Calculated properties

Task: estimate the r2SCAN+rVV10 result for CsCu2VS4 [Ama2].
Answer: total magnetic moment per atom 0.0 μB/atom

Q: What does r2SCAN meta-GGA give for YCu2Si2 [I4/mmm, no. 139]?
A: The compression modulus is 125 GPa.

Q: What does r2SCAN+U give for FeInGe2O7 [C2, no. 5]?
A: The calculated band gap Eg is 3.0 eV.

Q: What does GGA-PBE give for EuRuAl2 [Cmcm]?
A: The mass density is 6.28 g/cc, the energy relative to the most stable decomposition products is 76 meV/atom, the cohesive energy (E_coh) is 4.33 eV/atom and the D(EF) is 0.91 per eV per atom.

Q: What does GGA-PBE give for HgGeB2O6 [I2_12_12_1, no. 24]?
A: The heat of formation is -1.7 eV/atom.

Q: What does r2SCAN meta-GGA give for fluorite-type TiH2?
A: The mass density is 3.88 g/cc, the energy relative to the most stable decomposition products is -64 meV/atom, the cohesive energy (E_coh) is 3.66 eV/atom and the D(EF) is 0.50 per eV per atom.
As measured, it has a density of 3.75 g/cm³ (fcc). As measured, TiH2 (phase not stated) has a cohesive energy of 3.59 eV per atom.

Task: estimate the r2SCAN, harmonic result for RhIrAl2 [Fm-3m, no. 225].
Answer: softest optical mode frequency at the Γ point (r2SCAN, negative for an unstable mode) 189 cm⁻¹, highest Γ-point phonon frequency without LO-TO splitting (r2SCAN) 342 cm⁻¹, r2SCAN minimum phonon frequency ω_min over cell-doubling modes (< 0 if imaginary) 118 cm⁻¹, largest imaginary phonon frequency (r2SCAN, given as negative, 0 if none) 0 cm⁻¹, ω_max (r2SCAN) 420 cm⁻¹ and first moment of the normalized r2SCAN phonon density of states 234 cm⁻¹

Task: estimate the GGA-PBEsol result for Ti6AlGeH2 [Fm-3m].
Answer: calculated band gap Eg 0.0 eV

Q: What does r2SCANh give for AgCuS [Pbcm, no. 57]?
A: The calculated smallest direct gap is 1.61 eV and the mass density is 5.71 g/cc.
Experimentally, AgCuS (room-temperature orthorhombic (beta), Cmc21) has a band gap of 0.9 eV (optical diffuse reflectance). Experimentally, AgCuS (stromeyerite, Cmcm) has a density of 6.26 g/cm³ (calculated from X-ray cell).

Q: What does r2SCAN meta-GGA give for Li2GeO3 [Cmc2_1, no. 36]?
A: The mass density is 3.53 g/cc, the energy relative to the most stable decomposition products is 5 meV/atom and the cohesive energy (E_coh) is 4.72 eV/atom.
Experiment gives Li2GeO3 (Cmc21) a density of 3.5 g/cm³ (single crystal, 293 K, ultrasonic velocity).

Q: What does r2SCAN meta-GGA give for LiCu3ZrSe4 [P-43m]?
A: The total magnetic moment per atom is 0.0 μB/atom.

Task: estimate the r2SCAN+rVV10 result for TlCoMn3O8 [P-3m1, no. 164].
Answer: total magnetic moment per atom 0.0 μB/atom

Task: estimate the r2SCAN+rVV10 result for CsCl-type YSb [Pm-3m].
Answer: total magnetic moment per atom 0.0 μB/atom

Task: estimate the r2SCAN meta-GGA result for ThMnSb2 [P4/nmm, no. 129].
Answer: mass density 8.72 g/cc, cohesive energy (E_coh) 4.23 eV/atom and D(EF) 0.833 per eV per atom

Q: What does r2SCAN meta-GGA give for CrNiSi [Imma, no. 74]?
A: The compression modulus is 171 GPa.

Q: What does r2SCAN+rVV10 give for LiY2CuTe4 [P3m1, no. 156]?
A: The heat of formation is -1.3 eV/atom.